DFT results

Mn-Fe-Pt-Ni compound Mn2FePtNi2 (space group P4mm, no. 99), (1 1 0) surface plane, 5.8 Å slab by HSE06 (remark: doubtful: the run may have ended in a false, metastable or unconverged electronic or spin state) -> vacuum work function 4.2 eV
zirconium germanide Zr5Ge3 (space group P63/mcm, no. 193), Ta-for-Zr substitution (15-fold site), 5% Ta doping by r²SCAN -> length of lattice vector a 8.067 Å, cell length c 5.600 Å, mean distance between the dopant and its 15 nearest neighbours 3.223 Å, change in cell volume per atom -0.901 %
Ti-Ir-Ga compound TiIr2Ga (space group I4/mmm, no. 139), (1 0 0) surface plane, 4.1 Å slab by optPBE-vdW -> vacuum work function 4.4 eV
Pt3Ge2Si2 (space group P-1, no. 2), Sb-for-Ge substitution, 1 in every 10 substituted by PBEsol -> substitutional energy 0.5 eV
ordered AgCl0.5I0.5 (space group I-42d, no. 122) by GFN1-xTB (tight binding) -> m_h* (harmonic average over directions) 1.135 m0, modulus of rigidity (Hill average) 7.13 GPa, aggregate Young's modulus Y (VRH) 20.19 GPa, c11 44.25 GPa, c12 35.49 GPa, c13 37.65 GPa
Ca-La-Au compound CaLa5Au6 (space group Immm, no. 71), (0 0 1) surface plane, 15.7 Å slab by PBEsol -> calculated energy band gap 0.0 eV
tantalum telluride Ta5Te2 (space group I4/mmm, no. 139), nanosheet, thickness of 2 layers by HSE06+D3(BJ) (remark: doubtful) -> vacuum work function 3.8 eV
silver aluminum oxide AgAlO2 (space group P63/mmc, no. 194), (10-10) surface plane, 5.0 Å slab by HISS -> calculated energy band gap 3.2 eV; vs expt.: bulk AgAlO2 (Pna21): band gap 2.8 eV (powder)